Computed values

LDA predicts that a sheet of Ge2SSe (+1% uniaxial strain along a shortest lattice vector) has a frequency of the lowest Γ-point optical mode (negative values denote imaginary frequencies) of 75.03 cm^-1.
PBE predicts that AlInO3 (space group R-3c) (remark: doubtful: it includes the strain energy of another functional's geometry) has a formation energy of -2.13 eV/atom.
PBE+D3(BJ) gives Nb3VS4Se4 (space group P3m1) a magnetic moment of 0.08 μB/atom.
PBEsol gives Ir2GeSi (space group Pmn21) a formation energy of -0.52 eV/atom.
r2SCAN predicts that NbCrO4 (space group I-4m2) has an a of 3.899 Å, a unit-cell parameter c of 9.465 Å, a mass density of 4.821 g/cm^3, a mean nearest-neighbor separation of 1.979 Å, a shortest bond length from Cr to its first coordination sphere of 1.989 Å and a longest center-to-vertex distance in the Cr coordination polyhedron of 2.002 Å.
vdW-DF-C09 predicts that zinc-blende GaN (space group F-43m) has an average volume per atom of 11.6 A^3/atom. In the lab, GaN (P63mc) shows a volume of 11.52 Å³/atom (diffraction).
PBE gives CoNiAl2 (space group P4/mmm) an average volume per atom of 11.9 A^3/atom.
PET-OMat-S (machine-learned potential) predicts that AlCuNi (space group F-43m) (using the PtCuAl cell parameters) has a frequency of the lowest Γ-point optical mode (negative values denote imaginary frequencies) of 136.3 cm^-1.
r2SCAN gives AlTlAs2 (space group P4/mmm) (remark: doubtful: it relaxed to a cell whose proportions differ from the given one's by over 8%) an average DOS within approximately ±0.2 eV of the Fermi level of 0.407 states/eV per atom and a mean Fermi velocity ⟨v_F⟩ of 8.192 10⁵ m/s.
PBE gives AlGaO3 (space group Cm) (biaxially strained by -3% in the (001) plane) a m_e* of 0.32 m_0.
PBE predicts that Ge3Si2 (space group R3m) has an a of 3.982 Å, a unit-cell parameter c of 48.75 Å, a mass density of 4.078 g/cm^3 and a mean nearest-neighbor separation of 2.422 Å.
r2SCAN predicts that Pt2GeSi (space group Pmma) (+2% biaxial strain in the (001) plane, other dimensions held) has a mean nearest-neighbor separation of 2.469 Å, a shortest bond length from Ge to its first coordination sphere of 2.468 Å and a longest center-to-vertex distance in the Ge coordination polyhedron of 2.633 Å.